First-principles data

formula & space group & case & method & remark & result & experiment \\
\hline
Lu2C & R-3m & - & r²SCAN+D4 & - & E_exf 142.5 meV Å⁻²; exfoliation energy per unit area without the van der Waals term 134.40 meV Å⁻² & - \\
LiPd2ScTe2 & I-42d & - & r²SCAN+rVV10 & - & B_0 83 GPa & - \\
TaNb4Pb & Pmmn & - & r2SCAN meta-GGA & - & formation energy 0.2 eV/atom & - \\
Ba5Ag6C32 & C2/m & - & r²SCAN+rVV10 & - & formation energy -0.1 eV/atom & - \\
LaInAsN & P6_3mc & - & HSE06 hybrid DFT & - & formation energy -0.9 eV/atom & - \\
Rb4Ge12Si11 & Pm-3n & - & r²SCAN+rVV10 & - & shear modulus 42 GPa; Young's modulus (Y) 102 GPa & - \\
In2Ti2O7 & Fd-3m & - & DFT (PBEsol) & - & V/N 11 Å3/atom & - \\
Th4Fe4AlSi3 & P4mm & (001) surface & RPBE & on the first side of (001), next to Al and Th & RPBE activation energy for N2* dissociation 0.87 eV & - \\
Sr5Sc2Nb3Te5 & I4/mmm & - & DFT (PBEsol) & - & magnetization M 0.0 Bohr magnetons per atom & - \\
Bi2Cr4O15 & C2 & - & r²SCAN+rVV10 & - & formation energy -1.7 eV/atom & - \\
K3Mn2H2Cl5 & Immm & - & r²SCAN+rVV10 & - & ρ_calc 2.64 g/cc; signed distance to the hull of all other phases (positive above) 68 meV/atom; E_coh 3.27 eV/atom & - \\
TiNi2Cd3 & Fd-3m & - & r2SCAN meta-GGA & - & ρ_calc 8.67 g/cc; signed distance to the hull of all other phases (positive above) 17 meV/atom; E_coh 3.07 eV/atom; density of states at the Fermi level 0.39 per eV per atom & - \\
Ba2Sr2Ga2TiTeO12 & R-3m & - & r2SCAN meta-GGA & - & signed distance to the hull of all other phases (positive above) 49 meV/atom & - \\
NaInTe2 & I4/mcm & - & r2SCAN meta-GGA & - & V/N 32 Å3/atom & volume 31.53 Å³/atom (diffraction) \\
Y7CdGa16 & Amm2 & (111) surface, another cut & r2SCAN meta-GGA & - & surface energy 1.0 J m⁻² & - \\
TiNi6Si & Fm-3m & - & r2SCAN meta-GGA & - & shear modulus 108 GPa; Young's modulus (Y) 280 GPa & - \\
RhBi2 & I4/mmm & - & r²SCAN+rVV10 & - & formation energy -0.1 eV/atom & - \\
Li7BiTe2 & I4/mmm & - & r²SCAN+rVV10 & - & V/N 21 Å3/atom & - \\
NiH4As2O8 & P2/c & - & r²SCAN+U & - & computed E_g 3.9 eV & - \\
Sr8Hf2TiGe5O24 & I41/amd & - & r2SCAN meta-GGA & - & V/N 12 Å3/atom & - \\
Ti3Al7 & C2/m & (001) surface & r2SCAN meta-GGA & - & surface energy 1.3 J m⁻² & - \\
BaAgCuSiSe4 & I-4 & (100) surface, slab: large & the study of adsorption in HSE06+D4 (starting from r²SCAN's structures) & - & HSE06-D4 adsorption energy of CO -0.64 eV & - \\
SrSmCuS3 & Pnma & H interstitial (H_i) & the study of a defect in HSE06 (with r²SCAN's lattice and size correction) & 4f levels left out & acceptor transition level of the defect above the valence band maximum (HSE06) 1.72 eV; HSE06 ionization energy of the deepest defect level, measured from the nearer band edge 0.47 eV; HSE06 donor ionisation energy of interstitial hydrogen (level below E_C) 0.47 eV; E_f(H_i⁺, E_F = E_VBM) from HSE06 referenced to H2(g) 0.21 eV & - \\
GdPaO4 & P4/mmm & - & r2SCAN meta-GGA & - & ρ_calc 9.53 g/cc; signed distance to the hull of all other phases (positive above) 8 meV/atom; E_coh 7.59 eV/atom & - \\